{"formula": "anatase-type zirconium(IV) oxide", "sg": "I4_1/amd", "xc": "PBE", "volume per atom [Å^3/atom]": 15, "experimental value": "ZrO2 (P21/c): volume = 11.73 Å³/atom (298 K, diffraction)"}
{"formula": "rhombohedral B4C", "sg": "R-3m", "xc": "PET-OMat-S (machine-learned potential)", "volume per atom [Å^3/atom]": 7}
{"formula": "Al4Cu", "sg": "Ccce", "case": "7.5 GPa", "xc": "PBEsol", "volume per atom [Å^3/atom]": 15}
{"formula": "HfTi2PbO6", "sg": "P4/mmm", "xc": "MACE-MPA-0 (machine-learned potential)", "remark": "doubtful: it relaxed to a cell whose proportions differ from the given one's by over 8%", "volume per atom [Å^3/atom]": 12}
{"formula": "ordered Ta0.5Nb0.5P", "sg": "Imm2", "case": "-0.5% uniaxial deformation along [100]", "xc": "r²SCAN", "volume per atom [Å^3/atom]": 16}
{"formula": "ReMo2WS8", "sg": "P3m1", "xc": "PBE+D3(BJ)", "volume per atom [Å^3/atom]": 17}
{"formula": "Al2MnReGe2", "sg": "P-4m2", "xc": "PBEsol", "volume per atom [Å^3/atom]": 16}
{"formula": "NiCo3Si8", "sg": "R-3m", "xc": "GFN1-xTB (tight binding)", "volume per atom [Å^3/atom]": 14}